First-principles data

formula	symmetry	case	experiment	theory	remark	calculated band gap [eV]
PdCrSe3	P21/c	-	-	r2SCAN+rVV10	-	0.00
FeInO2F2	I41md	-	-	HSE06	-	3.58
HgCdSe2	I-42d	-	-	HSE06+D3	-	0.72
Gd6WO12	R-3	-	-	HSE06	-	4.40
Hf2Mo2N	P4/nmm	-	-	r2SCAN	-	0.00
Cs3NaAu4	I-43m	-	-	HSE06	-	1.92
LiTiVC14S4	P1	-	-	r2SCAN	-	0.00
Ag4CoS3	Pc	spin-paired calculation	-	r2SCAN+rVV10	-	0.00
Y3RuSb6	Pbcm	-	-	r2SCAN+rVV10	-	0.00
Ba2La2NbAs5	P-1	-	-	r2SCAN	-	0.22
α-Bi2O3	P21/c	-	band gap 2.8 eV (α, monoclinic)	DD-RSH-CAM with spin-orbit coupling	-	3.61
Fe2Mo2O9	Cmc21	-	-	r2SCAN+U	-	2.26
LuIrO4	Cmc21	-	-	r2SCAN	-	0.00
Hg3(BH4)2Te2	C2	-	-	r2SCAN+rVV10	-	2.68
Cu2Zn2O3	Pc	-	-	r2SCAN	-	0.00
AcAuSn	F-43m	-	-	HSE06	-	0.00
CsClO4 (cesium perchlorate)	P4/nmm	-	-	HSE06	-	7.59
ZnWSiN4	I212121	-	-	r2SCAN	-	1.96
K2O (potassium oxide)	Pnma	-	-	DD-RSH-CAM	-	5.46
SrZr(BO3)2	P63/m	-	-	DD-r2SCANH with spin-orbit coupling	-	8.27
L10 FeNi	P4/mmm	-	-	r2SCAN	-	0.00
ZrTiO3	P212121	-	-	r2SCAN+U	-	0.65
Rb2BaI4	I-42d	-	-	HSE06	-	4.75
BiRuTcO6	R3	-	-	r2SCAN	-	0.16
NbSeO4	P1	-	-	r2SCAN+rVV10	-	0.85
Be4NiO3	P-4m2	-	-	r2SCAN	-	0.00
crocoite (lead chromate)	-	-	band gap 2.3 eV (monazite, monoclinic P21/n, optical absorption)	HSE06	-	2.75
TlNdTe2	R-3m	start: r²SCAN	-	GW (G₀W₀@r2SCAN)	4f levels left out	1.48
Mn2Au3Sb3	Imm2	-	-	r2SCAN+rVV10	-	0.00
NiGeIrO6	P312	-	-	r2SCAN+U	-	0.30
SnGeSi2	P-1	-	-	r2SCAN	-	0.00
BeAlAsTe	Pmn21	-	-	HSE06	-	2.25